Simulation summary

| formula | symmetry | case | theory | remark | result | observed |
|---|---|---|---|---|---|---|
| K4PtPd(11-20) surface | No. 166 | thickness t = 8.0 Å | DFT (PBEsol) | - | ionization energy 3.09 eV | - |
| CdMgCl4 | - | nanosheet | HSE06@PBE | - | calculated Eg 5.52 eV | - |
| SnSi4C3Ge2 | No. 8 | neutral antisite germanium on the silicon sublattice (Ge_Si) (site 2 of 4), 30-site supercell, all Δμ = 0 relative to the elemental phases | r2SCAN+D3(BJ) | doubtful: it includes the strain energy of another functional's geometry | formation energy 0.31 eV | - |
| wurtzite SiC(10-10) surface | - | H-terminated 5.3 Å slab | DFT-LDA | - | ionization energy 5.23 eV | - |
| SnPb2Ge3(100) surface | No. 119 | thickness t = 4.5 Å | DFT (PBE) | - | surface energy 0.44 J m⁻² | - |
| hcp Co | P63/mmc | - | EAM (force field) | - | volume per atom 11.1 Å³/atom | volume = 11.08 Å³/atom (diffraction) |
| orthorhombic PdSe2(100) surface | - | thickness t = 6.3 Å | DFT (PBEsol) | - | calculated Eg 0.00 eV | bulk PdSe2 (distorted pyrite-type orthorhombic, Pbca): band gap = 0.4 eV |
| CoSe(10-10) surface | No. 194 | thickness t = 9.2 Å | DFT (PBEsol) | - | mean nearest-neighbor separation 2.352 Å; film thickness measured between the outermost atomic centers 8.038 Å; minimum interatomic distance 2.314 Å | - |
| Pb4Sn2S4TeSe | No. 5 | - | DFT (PBE) | doubtful: the cell and its end members may not have kept one structure | mixing enthalpy with respect to Imm2 Pb2SnS2Se and Imm2 Pb2SnS2Te 1.046 meV per atom | - |
| CaGa2P2 | No. 194 | - | PET-MAD-S 1.6+D3(BJ) (machine-learned potential) | - | E_f -0.83 eV per atom | - |
| Zn5SeTe4 | No. 82 | - | DFT (PBEsol) | without LO-TO splitting | highest optical phonon frequency at Γ 207 cm⁻¹ | - |
| Cd2V2O7 | C2/m | - | DFT (PBE) | - | unit-cell parameter a 7.154 Å; b-axis length 9.174 Å; c-axis length 5.053 Å | a = 7.079, c = 4.976 Å (powder X-ray diffraction, on the paper's own axes) |